Calculated properties

Crystal  Symmetry  System  experiment  Functional  Remark  Result
C1 Fe3 Ga1  Pm3̄m, No. 221  -  -  DFT-PBEsol  -  electronic DOS in a window of about ±0.2 eV centered on the Fermi energy 0.889 states/eV per atom; spin polarisation in the vicinity of the Fermi level -58.55 %; polycrystalline shear modulus in the Voigt-Reuss-Hill approximation 107.5 GPa; VRH Young's modulus 282.3 GPa; C11 498.8 GPa; C12 127.4 GPa
Ca6SnO8  Fm-3m  -  -  DFT-PBE  -  theoretical E_gap 3.2 eV
Co2Si-type dinickel germanide  -  -0.5% (100) biaxial strain  -  DFT-PBE  -  theoretical E_gap 0.0 eV
In8Te3Se3S2  P3m1  -  -  PET-OMat-S+D3(BJ) (machine-learned potential)  -  bulk modulus B_0 28 GPa
Li1 Sb1 Se2  Cm, No. 8  -1.5% (001) biaxial strain  -  DFT (LDA)  -  a 5.532 Å; b-axis length 5.530 Å; unit cell dimension c 5.703 Å; calculated density 5.456 g/cm3; average nearest-neighbour interatomic distance 2.612 Å; shortest Sb–X distance (X in the first shell) 2.534 Å
Cd3 S2 Se1  P3̄m1, No. 164  -  -  AM05  -  total density of states (TDOS) at E_F 0.102 states/eV per atom
Ge1 S4 Sb2  R3m, No. 160  -  -  DFT (LDA)  doubtful: it includes the strain energy of another functional's geometry  E_form -0.3 eV per atom
NiCd  P-6m2  -  NiCd (Fd-3m): volume 15.39 Å³/atom (diffraction)  MACE-MPA-0 (machine-learned potential)  -  volume 16 Å³ per atom
CdB2HfO6  R-3  at 1.5 GPa  -  SevenNet-0 (machine-learned potential)  -  volume 11 Å³ per atom
B2 N1 P1  P3m1, No. 156  -  -  DFT-PBEsol  -  volume 9 Å³ per atom
ordered Sn₀.₅Si₀.₅O₂  C2, No. 5  -  -  DFT-PBEsol  doubtful  hole eff. mass (directional harmonic avg.) 7.898 m₀
rhombohedral BTO  R3m, No. 160  +4.5% (0001) biaxial strain  -  WC  -  energy difference ΔE with respect to the unstrained lattice 44.54 meV per atom; ⟨σ_∥⟩ (tension positive) 11.36 GPa
L21 CrCo₂Al  -  +0.5% (111) biaxial strain  unstrained CrCo2Al (L21, Fm-3m): a = 5.74 Å  DFT-PBEsol  -  a 5.650 Å; calculated density 7.249 g/cm3; average nearest-neighbour interatomic distance 2.433 Å; shortest Co–X distance (X in the first shell) 2.432 Å; longest Co bond length in the first coordination shell 2.451 Å; perpendicular strain ε_⊥ along the (111) normal -0.270 %
CuCo2AlO4  C2/m  at 3 GPa  -  DFT-PBE  -  theoretical E_gap 0.0 eV
N2 Ta1 Ti1  P4/mmm, No. 123  +2.4% (001) biaxial strain  -  DFT (r2SCAN)  doubtful  energy difference ΔE with respect to the unstrained lattice 26.08 meV per atom
Mn3AgN  P-4m2  +1% biaxial strain in the (001) plane  unstrained Mn3AgN (Pm-3m): volume 12.99 Å³/atom (diffraction)  PET-OMat-S (machine-learned potential)  doubtful  volume 13 Å³ per atom